compound, symmetry, case, theory, remark, result, measured
Ge3C, P63mc, -, PBEsol, -, bulk modulus B_0 95 GPa, -
hcp hafnium, P63/mmc, (10-10) plane strained biaxially by +0.5%, optB88-vdW, -, cell volume per atom 22 A^3/atom, unstrained Hf (P63/mmc): volume = 22.38 Å³/atom (diffraction)
CdRhPdZn, F-43m, on the lattice of MgRhPdZn, OFR2, -, density of states within about 0.2 eV of the Fermi energy 0.215 states/eV per atom; ⟨v_F⟩ 8.090 10⁵ m/s, -
TaNbSi2C4, P3m1, -, PBEsol, -, density of states within about 0.2 eV of the Fermi energy 0.370 states/eV per atom; arithmetic mean of the Voigt and Reuss shear moduli 90.58 GPa; Young's modulus E in the Hill approximation 236.9 GPa; C11 379.1 GPa; C12 116.4 GPa; C13 112.6 GPa, -
BaCa5Sr3Mg3, Cmm2, -, PBEsol, -, bulk modulus B_0 17 GPa, -
TiRu6Rh, Fm-3m, -, HISS, -, calculated VBM–CBM gap 0.0 eV, -
Ta3W2Mo, P4/mmm, -, PBEsol+DMFT, -, largest long-lived d-shell local moment in the paramagnetic state 0.111 μ_B; highest instantaneous on-site magnetic moment of the d electrons 1.726 μ_B; effective mass enhancement 1.020, -
AgAuCuSbTe4, P222, -, PBEsol, -, bulk modulus B_0 51 GPa, -
InAl6Sb7, R3m, -, r²SCAN, without LO-TO splitting, highest phonon wavenumber at q = 0 (without LO–TO splitting) 330 cm-1, -
SnSTe, P63mc, -, rev-vdW-DF2, -, density of states within about 0.2 eV of the Fermi energy 0.371 states/eV per atom, -
B2 RuGa, -, -, LDA, -, cell volume per atom 13 A^3/atom, volume = 13.64 Å³/atom (diffraction)
Mg3MnSe2Te2, R3m, -, r²SCAN, not the ground state; doubtful, electron band mass 1.98 mₑ, -
ScTaB4, P6/mmm, -, r2SCAN+SOC, -, cell volume per atom 9 A^3/atom, -
TiNbO4, Cmmm, -, RPA@r2SCAN, -, heat of formation -2.9 eV/atom, -
Ga3AlP3Sb, R3m, -, r2SCAN+D3(BJ), -, electron band mass 0.18 mₑ, -
Sr2IrCuC, P4/mmm, -, MACE-MPA-0 (machine-learned potential), -, C44 11.12 GPa; Poisson's ratio (Hill) 0.298; polycrystalline longitudinal sound velocity 3.877 km s⁻¹; aggregate shear-wave velocity V_S 2.080 km s⁻¹; Debye temperature Θ_D from the average sound velocity 241.2 K, -
InGaAl3N5, R3m, -, LDA, -, calculated VBM–CBM gap 1.1 eV, -
MgSe, P42/mnm, -0.8% biaxial strain in the (100) plane, PBEsol+D4, without LO-TO splitting, highest phonon wavenumber at q = 0 (without LO–TO splitting) 316 cm-1, -
MgZnSe2, Cm, -, HSE06, -, hole effective mass (harmonic mean over directions) 0.405 mₑ; arithmetic mean of the Voigt and Reuss shear moduli 22.02 GPa; Young's modulus E in the Hill approximation 58.29 GPa; ω_max(Γ) of the simulation cell 301.2 cm-1; Poisson's ratio (Hill) 0.323; polycrystalline longitudinal sound velocity 4.505 km s⁻¹, -
FeIrSi2, P4/mmm, -, PBEsol, -, bulk modulus B_0 260 GPa, -
Pb2Zn3S2Se3, R3m, in the Hg2Zn3S2Se3 lattice, HSE06, -, calculated VBM–CBM gap 1.2 eV, -
Hf6ZrTiRh4, I4mm, -, PET-MAD-S 1.6 (machine-learned potential), -, aggregate shear-wave velocity V_S 1.952 km s⁻¹; Debye temperature Θ_D from the average sound velocity 247.1 K, -
Zn4SeS2Te, I-4, (100) plane strained biaxially by +1%, PET-MAD-S 1.6 (machine-learned potential), -, cell volume per atom 23 A^3/atom, -
RuPt, P4/mmm, strained +3.6% in shear between [100] and [001], HSE06, -, density of states within about 0.2 eV of the Fermi energy 1.076 states/eV per atom; ⟨v_F⟩ 5.574 10⁵ m/s; strain-induced change in total energy 11.85 meV per atom; shear stress τ 7.488 GPa, -